First-principles data

Within MACE-MPA-0 (machine-learned potential), ordered SrAuP0.5As0.5 in P-6m2 (uniaxial strain ε = -1.2% along [11-20]) is found to have a volume per atom of 24 Å3/atom.

ordered SrTa0.5Nb0.5NO2 in P4cc (under an applied pressure of 7.5 GPa) was studied in DFT (r2SCAN), where its volume per atom equals 13 Å3/atom.

BaPdO3 in P63mc was studied in hybrid DFT (HSE06), where its volume per atom equals 15 Å3/atom.

Within EV93, Co4Cu5Ni in P2/m (+1.6% uniaxial strain along [100]) is found to have a density of states within about 0.2 eV of the Fermi energy of 0.932 states/eV per atom, a spin polarization near the Fermi level of -64.24 % and a highest spin moment of any atom of 1.775 μB.

Within r²SCAN+D3(BJ), S in P42/mnm (under an applied pressure of 4 GPa) is found to have a volume per atom of 20 Å3/atom. When S (Fddd) at ambient pressure is measured, the volume is 25.52 Å³/atom (diffraction).

Within PBEsol+DMFT, NbAlCo in P63/mmc is found to have a largest long-lived d-shell local moment in the paramagnetic state of 0.146 μB, a max. d-shell μ_inst of 1.727 μB and a quasi-particle mass in units of the bare band mass of 1.273.

ordered In0.5Ga0.25Al0.25As in P3m1 was studied in PET-OMAD-S (machine-learned potential), where its E_f equals -0.3 eV atom⁻¹.

Ti4Ru6Bi2SbAs in Cm (-2% biaxial strain in the (001) plane) was studied in DFT (r2SCAN), where its calculated minimum vertical band gap equals 0.406 eV.

Within DFT (PBEsol), AgCd2GaS4 in Pmn21 (-3.6% uniaxial strain along [001]) is found to have a volume per atom of 23 Å3/atom. As measured, unstrained AgCd2GaS4 (Pmn21) has a volume of 23.30 Å³/atom (293 K, diffraction).

Within DFT (PBEsol), CaPbTeO6 in P312 (remark: without LO-TO splitting) is found to have a highest-frequency Γ mode without LO–TO splitting of 656 cm^-1.

Within hybrid DFT (HSE06), Ag2BiScSe4 in Amm2 is found to have a calculated VBM–CBM gap of 1.4 eV.

Within DFT (PBEsol), NaCu2LaSb2 in P-3m1 is found to have a density of states within about 0.2 eV of the Fermi energy of 0.130 states/eV per atom.

Within hybrid DFT (HSE06), CsInCdCl6 in P312 is found to have a calculated VBM–CBM gap of 5.1 eV.

Within DFT (r2SCAN), Co3Ni in P63/mmc is found to have a magnetic moment per atom of 1.5 μB/atom.

Ir8Ni in I4/mmm (uniaxial strain ε = -1.5% along [100]) was studied in DFT (PBEsol), where its density of states within about 0.2 eV of the Fermi energy equals 1.049 states/eV per atom, its E_strain equals 5.579 meV per atom and its uniaxial stress (+ tensile, − compressive) equals -8.929 GPa.

SnTe2 in P63mc (uniaxial strain ε = +3% along [0001]) was studied in r²SCAN+D3(BJ), where its volume per atom equals 32 Å3/atom.

Within hybrid DFT (HSE06), Ti2ZrC in P63/mmc (on the lattice of Ti2AlC) is found to have a calculated VBM–CBM gap of 0.0 eV.

Within DFT (r2SCAN), Rb2MgCl2Br2 in I4/mmm is found to have an incompressibility of 22 GPa.

Within DFT (PBEsol), Ba3SrZn3F14 in P31m is found to have an average electron effective mass of 0.56 m_e.

Rb2KRuF6 in Fm-3m was studied in PBEsol+DMFT, where its largest long-lived d-shell local moment in the paramagnetic state equals 0.959 μB and its max. d-shell μ_inst equals 1.228 μB.

Within PET-OMat-S (machine-learned potential), ordered Ga0.2In0.8P0.4As0.6 in R3m is found to have an elastic modulus C44 of 25.67 GPa, a Hill-averaged Poisson ratio of 0.272, an estimated Vickers hardness (empirical correlation) of 4.369 GPa, an aggregate compressional wave velocity VP of 4.303 km/s, an isotropic aggregate VS of 2.410 km/s and a ΘD (elastic) of 265.6 K.

Within DFT (PBEsol), BeAg2VSe4 in I-4 is found to have a density of states within about 0.2 eV of the Fermi energy of 0.327 states/eV per atom, a spin polarization near the Fermi level of 100 % and a highest spin moment of any atom of 1.119 μB.

WMo2Ni2 in I4mm was studied in DFT (PBEsol), where its density of states within about 0.2 eV of the Fermi energy equals 0.361 states/eV per atom.

Within OFR2, BaScGa2O6 in R-3 is found to have a density of states within about 0.2 eV of the Fermi energy of 1.302 states/eV per atom.